Calculated properties

[r2SCAN+D3(BJ)-ATM] SrBeF4 (strontium fluoroberyllate) [#14], Li_Be, 1-in-8 replacement: calculated widest gap near the Fermi level = 6.729 eV, calculated gap between filled and empty levels = 1.070 eV
[PBEsol0] triclinic CaGe2O5, Ta_Ca, 1-in-4 replacement: calculated widest gap near the Fermi level = 2.296 eV, calculated gap between filled and empty levels = 1.700 eV, net spin moment of the cell = 1 μB, largest spin moment on one atom = 0.142 μB
[HSE06] Al4 Ga3 In1 N8 [#1]: calculated widest gap near the Fermi level = 3.220 eV, calculated gap between filled and empty levels = 3.220 eV
[DD-r2SCANH] GeS2 [Pc]: calculated widest gap near the Fermi level = 4.277 eV, calculated gap between filled and empty levels = 4.277 eV [observed: GeS2 (amorphous): optical gap = 3.07 eV (298 K, Tauc gap)]
[HSE06] Ga4BNP4 [R3m]: calculated widest gap near the Fermi level = 0.580 eV, calculated gap between filled and empty levels = 0.580 eV
[r2SCAN+D3(BJ)] YInO3 (yttrium indium oxide) [#185], Hf_Y (site 2 of 2), 1-in-6 replacement: calculated widest gap near the Fermi level = 2.527 eV, calculated gap between filled and empty levels = 0.000 eV [observed: undoped YInO3 (P63cm): band gap = 3.8 eV (powder, diffuse reflectance edge)]
[HSE06] BaLa2O4 [Fd-3m]: calculated widest gap near the Fermi level = 4.908 eV, calculated gap between filled and empty levels = 4.908 eV
[HSE06] ordered GaAs0.5Sb0.5 [#31], Zn_Ga (next to 1 As and 3 Sb), 1-in-16 replacement: calculated widest gap near the Fermi level = 0.401 eV, calculated gap between filled and empty levels = 0.000 eV [observed: undoped GaAs0.5Sb0.5 (alloy, F-43m): band gap = 0.81 eV]